First-principles data

r2SCAN predicts that the (110) surface of Ba$_2$Sn$_3$O$_8$ in C2/m (11.4 Å thin film) has a computed min. direct gap of 2.650 eV.
sX-LDA predicts that the (100) surface of Cd2ZnS2Te in Imm2 (6.2 Å film) (remark: doubtful: the cells may differ in a second way, such as a distortion that only some of them made, so their differences needn't come from the stated change) has a computed min. direct gap of 2.000 eV.
HSE06 predicts that Pb$_5$S$_3$SeTe in Imm2 has a computed min. direct gap of 0.678 eV and a hole effective mass (harmonic mean over directions) of 0.131 m_e.
PBEsol predicts that the (110) surface of ordered AgCl$_{0.5}$Br$_{0.5}$ in I$\bar{4}$2d (8.5 Å thin film) has a computed min. direct gap of 1.663 eV.
LDA gives the (100) surface of AgAlS2 in Pna21 (9.9 Å film) a computed min. direct gap of 1.782 eV. As measured, bulk AgAlS2 (I-42d) has a band gap of 3.13 eV (single crystal, room-temperature gap).
r2SCAN predicts that the RbLi₂AcBi₂(11-20) surface in P-3m1, trigonal (9.8 Å film) has a computed min. direct gap of 0.962 eV.
rVV10 predicts that W$_2$Mo$_3$S$_4$Se$_6$ in Cm has a computed min. direct gap of 1.361 eV.
HSE06 gives the (11-20) surface of Pb3CdTe4 in R-3m (6.7 Å film) a computed min. direct gap of 0.960 eV.
HSE06 predicts that the (010) surface of BaO6Cl2 in Fdd2 (6.7 Å film) has a computed min. direct gap of 7.087 eV.
HSE06 gives the (010) surface of ordered Rb$_{0.5}$K$_{0.5}$C in Pnma (8.6 Å thin film) a computed min. direct gap of 3.591 eV.
r2SCAN predicts that the (100) surface of Ga2BAs3 in I-4m2 (9.4 Å film) (remark: doubtful: the gap is so narrow that the bands may be crossed or inverted) has a computed min. direct gap of 0.719 eV.
HSEsol predicts that MgSbSe$_2$I in C2/m has a computed min. direct gap of 1.848 eV and a hole effective mass (harmonic mean over directions) of 0.694 m_e.
PBEsol gives the (100) surface of ScHfTaO$_6$ in P4$_2$nm (9.6 Å thin film) a computed min. direct gap of 3.653 eV.
TPSS predicts that the (010) surface of CsInBr$_3$ in P$\bar{1}$ (7.5 Å thin film) has a computed min. direct gap of 3.009 eV.
HISS gives the (11$\bar{2}$0) surface of SrMgSe$_2$ in R$\bar{3}$m (10.3 Å thin film) a computed min. direct gap of 2.714 eV.
HSE06 predicts that the (010) surface of CdZn$_4$Se$_2$Te$_3$ in Cm (6.3 Å thin film) has a computed min. direct gap of 2.573 eV.